DFT results

Within r2SCAN, TlGa2AlAs4 (I-4, no. 82) is found to have a magnetic moment of 0.00 μB per atom.

La2AgPO2 (C2/m, no. 12) was studied in DD-r²SCANH with spin-orbit coupling, where its calculated E_g equals 1.57 eV.

Within PBEsol, ZnReSiO2N2 (Cm) is found to have an average volume per atom of 9.9 Å³ per atom.

Within r²SCAN+rVV10, zincite (zinc oxide) is found to have a shear modulus G of 40 GPa and a tensile modulus of 111 GPa. In the lab, ZnO (P63mc) shows a shear modulus of 47 GPa and a Young's modulus of 124 GPa (wurtzite).

Mg2Cr8Pd9Pt4Ag (P4/mmm, no. 123) was studied in r2SCAN, where its magnetic moment equals 0.00 μB per atom.

Within r²SCAN+rVV10, a (001) slab of Ba2SrAs2 (P2_1/c, no. 14) is found to have a surface energy of 0.55 J/m².

barium nitride (Ia-3, no. 206) (non-spin-polarized) was studied in r2SCAN, where its average volume per atom equals 27.6 Å³ per atom.

Within r2SCAN, Ti2Ir2Au2Al (I4/mmm) is found to have a decomposition energy ΔE_d (compound minus competing phases) of 130 meV atom⁻¹, a cohesive energy per atom of 5.56 eV atom⁻¹ and a density of states at the Fermi level of 0.54 per eV per atom.

Within r2SCAN, Fe6BAs2 (P-62m) is found to have a bulk modulus of 144 GPa.

Nb8Au3N4 (R3m) was studied in r2SCAN, where its magnetic moment equals 0.00 μB per atom.

Within r²SCAN+rVV10, a neutral Te monovacancy in Li2Ba2AgAsTe2 (P6_3mc, no. 186) is found to have a vacancy-induced Δμ_tot of 0.96 μB.

Within r2SCAN, half-Heusler HfPdSn is found to have an average volume per atom of 21.1 Å³ per atom. As measured, it has a volume of 20.83 Å³/atom (diffraction).

Within r²SCAN+rVV10, WCd7As16 (I222, no. 23) is found to have a magnetic moment of 0.00 μB per atom.

Within r²SCAN+rVV10, CuBSe2 (P-4m2, no. 115) is found to have an average volume per atom of 16.8 Å³ per atom.

Within r²SCAN+U+rVV10, a (012) slab of Cu7Al2O10 (P-1, no. 2) (remark: may be polar) is found to have a surface energy of 1.39 J/m².

Within RPBE, the (001) surface of BaMgPt (P4/nmm) is found to have a DFT-RPBE adsorption energy E_ads of H of -0.31 eV.

CuTaO3 (R-3c, no. 167) was studied in PBEsol, where its bulk modulus equals 237 GPa.

wolframite-type MgMoO4 (P2/c) was studied in HSE06, where its calculated E_g equals 3.95 eV. Experimentally, MgMoO4 (C2/m) has a band gap of 4.97 eV (single crystal, optical absorption edge).

Within r2SCAN, Ta2C (P63mc) is found to have a density of 14.96 g/cc, a decomposition energy ΔE_d (compound minus competing phases) of 43 meV atom⁻¹, a cohesive energy per atom of 8.50 eV atom⁻¹ and a density of states at the Fermi level of 0.25 per eV per atom. When Ta2C (hexagonal) is measured, the cohesive energy is 8.58 eV per atom (atomization energy from thermochemical data at 298 K). When Ta2C (phase not stated) is measured, the density is 15.1 g/cm³ (298 K, specific gravity relative to water).

A (210) slab of NiPd7In2Al2 (Pm, no. 6) (non-spin-polarized) was studied in r²SCAN+rVV10, where its surface energy equals 1.65 J/m².

Within r2SCAN, PbCu2O4 (I4_1/a, no. 88) is found to have a shear modulus G of 32 GPa and a tensile modulus of 87 GPa.

Within r2SCAN, a (001) slab of NaAgGa2O4 (P2_1, no. 4) is found to have a surface energy of 1.09 J/m².

BaY2Te4 (I-42d, no. 122) was studied in r²SCAN+rVV10, where its shear modulus G equals 15 GPa and its tensile modulus equals 30 GPa.

Within r2SCAN, a (01-12) slab of Zn4Ti3Ge3O16 (R32, no. 155) is found to have a surface energy of 1.90 J/m².